Calculated properties

At the r²SCAN level, Mo2Al3 (space group I4/mmm) shows a density of electronic states g(E) within roughly 0.2 eV on either side of the Fermi level of 0.470 states/eV per atom.
At the HISS level, Co2Ga4NiY (space group R-3m) (-1% uniaxial strain along [0001]) shows a density of electronic states g(E) within roughly 0.2 eV on either side of the Fermi level of 0.340 states/eV per atom.
At the HSEsol level, Ru2Y3Zn4 (space group C2/m) (+3% biaxial strain in the (001) plane) shows a density of electronic states g(E) within roughly 0.2 eV on either side of the Fermi level of 0.448 states/eV per atom, an elastic strain energy of 11.97 meV/atom and an avg. in-plane stress (+ = tension) of 3.360 GPa.
At the r²SCAN level, HgPbSTe (space group R3m) (at 0.5 GPa) shows a density of electronic states g(E) within roughly 0.2 eV on either side of the Fermi level of 0.222 states/eV per atom.
At the BLYP level, FePt2Zn (space group P4/mmm) (-1.2% biaxial strain in the (001) plane) shows a density of electronic states g(E) within roughly 0.2 eV on either side of the Fermi level of 0.472 states/eV per atom, an average v_F of 5.806 10⁵ m/s, a spin polarization ratio near the Fermi energy of -38.74 % and a highest spin magnetic moment among all atomic sites of 2.977 Bohr magnetons.
According to r²SCAN, Au2Cu3Ga2Ni (space group Amm2) has a density of electronic states g(E) within roughly 0.2 eV on either side of the Fermi level of 0.344 states/eV per atom, a polycrystalline shear modulus in the Voigt-Reuss-Hill approximation of 30.83 GPa, a modulus of elasticity (Hill average) of 86.55 GPa, a Hill-averaged Poisson ratio of 0.404, a speed of sound (longitudinal, polycrystalline) of 4.014 km s⁻¹ and a transverse elastic wave velocity in the polycrystal of 1.614 km s⁻¹.
At the HISS level, Hf3Al (space group Pm-3n) (remark: doubtful: the average over energy may be far from the value at the Fermi level itself, and can even change the other way) shows a density of electronic states g(E) within roughly 0.2 eV on either side of the Fermi level of 0.817 states/eV per atom.
At the r2SCAN+D3(BJ) level, HfTiS2Se2 (space group P-3m1) (-0.5% biaxial strain in the (0001) plane) shows a density of electronic states g(E) within roughly 0.2 eV on either side of the Fermi level of 0.205 states/eV per atom, an elastic strain energy of 0.653 meV/atom and an avg. in-plane stress (+ = tension) of -0.800 GPa.
At the HSE level, MoNiCu5 (space group Cm) shows a density of electronic states g(E) within roughly 0.2 eV on either side of the Fermi level of 0.448 states/eV per atom.
According to r²SCAN, Hf2ReRh (space group P4/mmm) (on the lattice of Hf2MnRh) has a density of electronic states g(E) within roughly 0.2 eV on either side of the Fermi level of 0.273 states/eV per atom, an average v_F of 4.860 10⁵ m/s, a polycrystalline shear modulus in the Voigt-Reuss-Hill approximation of 110.2 GPa, a modulus of elasticity (Hill average) of 290.4 GPa, a c11 of 444.2 GPa and a c12 of 192.0 GPa.
At the optB88-vdW level, ReSSe3Sn (space group Pm) shows a density of electronic states g(E) within roughly 0.2 eV on either side of the Fermi level of 0.592 states/eV per atom, a spin polarization ratio near the Fermi energy of 30.32 % and a highest spin magnetic moment among all atomic sites of 0.849 Bohr magnetons.
At the HISS level, GeSiTi (space group Amm2) (-1.5% biaxial strain in the (010) plane) shows a density of electronic states g(E) within roughly 0.2 eV on either side of the Fermi level of 0.163 states/eV per atom, an elastic strain energy of 6.271 meV/atom and an avg. in-plane stress (+ = tension) of -4.650 GPa.
At the revTPSS level, Au6GeRb2Sn (space group R3m) shows a density of electronic states g(E) within roughly 0.2 eV on either side of the Fermi level of 0.163 states/eV per atom.
In the lab, Pb2FeTaO6 (alloy, R3m) shows an ordered moment of 3.08 μB (for Fe, 10 K, neutron powder diffraction). At the OFR2 level, lead iron tantalate (Pb2FeTaO6) (space group P4/mmm) (remark: not the ground state) shows a density of electronic states g(E) within roughly 0.2 eV on either side of the Fermi level of 0.250 states/eV per atom, a spin polarization ratio near the Fermi energy of -52.31 % and a highest spin magnetic moment among all atomic sites of 3.614 Bohr magnetons.
According to BEEF-vdW, Ge2NbTaZr2 (space group Immm) (-1.2% biaxial strain in the (001) plane) (remark: doubtful: the average over energy may be far from the value at the Fermi level itself, and can even change the other way) has a density of electronic states g(E) within roughly 0.2 eV on either side of the Fermi level of 0.472 states/eV per atom.
According to GGA-PBEsol, BaZrAs2 (space group P63/mmc) (-0.5% biaxial strain in the (10-10) plane) has a density of electronic states g(E) within roughly 0.2 eV on either side of the Fermi level of 0.205 states/eV per atom, an elastic strain energy of 0.504 meV/atom and an avg. in-plane stress (+ = tension) of -0.602 GPa.